{"formula": "intermetallic NbPt3", "sg": "No. 221", "case": "+0.5% biaxial strain in the (001) plane", "xc": "BEEF-vdW", "cell volume per atom [Å3/atom]": 16.2, "experiment": "unstrained NbPt3 (P21/m): volume = 15.35 Å³/atom (diffraction)"}
{"formula": "intermetallic LaYAl2In2", "sg": "No. 164", "case": "on the lattice of LaYZn2In2", "xc": "PBEsol", "average nearest-neighbor distance [angstrom]": 2.870, "average Al-site bond length (3 nearest neighbors) [angstrom]": 2.675}
{"formula": "indium selenide (InSe)", "sg": "No. 12", "case": "-1.5% uniaxial strain along [001]", "xc": "HSE06+D3", "frequency of the lowest Γ-point optical mode (negative values denote imaginary frequencies) [cm^-1]": 66.24}
{"formula": "B2 NiMn", "sg": "Pm-3m", "case": "+1.5% uniaxial strain along [111]", "xc": "HISS", "total magnetic moment per atom [μB/atom]": 2.50}
{"formula": "Cd2Hg2ZnTe5", "sg": "R3m", "xc": "HSE06", "calculated E_g (direct) [eV]": 0.669}
{"formula": "Zn3HgSTe3", "sg": "No. 160", "xc": "GW (G0W0 from HSE06)", "calculated E_g (direct) [eV]": 0.772}
{"formula": "TeS2", "sg": "No. 164", "case": "+1.5% biaxial strain in the (0001) plane", "xc": "r²SCAN+D3(BJ)", "remark": "doubtful: the gap is so narrow that the bands may be crossed or inverted", "calculated band gap [eV]": 0.11}
{"formula": "Co5Si", "sg": "Cmmm", "xc": "vdW-DF-cx", "density of electronic states g(E) within roughly 0.2 eV on either side of the Fermi level [states/eV per atom]": 1.286, "spin polarization P close to the Fermi level [%]": -26.73, "maximum spin magnetic moment on a single atom [μB]": 1.203}
{"formula": "Zr2CB", "sg": "No. 99", "xc": "PBEsol", "E_form [eV atom⁻¹]": -0.66}
{"formula": "BaGeS2", "sg": "Pm", "xc": "r2SCAN", "ρ [g cm⁻³]": 4.301, "average nearest-neighbor distance [angstrom]": 2.543, "lattice parameter along the a axis [angstrom]": 4.453, "b [angstrom]": 4.165, "lattice parameter c [angstrom]": 5.952, "angle between the a and c axes of the conventional cell [°]": 106.6}
{"formula": "vanadium platinum germanide (VPtGe)", "sg": "No. 11", "xc": "HSE06", "θ_D from the mean sound velocity [K]": 372.2}
{"formula": "IrSbP", "sg": "No. 14", "case": "-3% biaxial strain in the (001) plane", "xc": "SevenNet-0 (machine-learned potential)", "cell volume per atom [Å3/atom]": 18.8}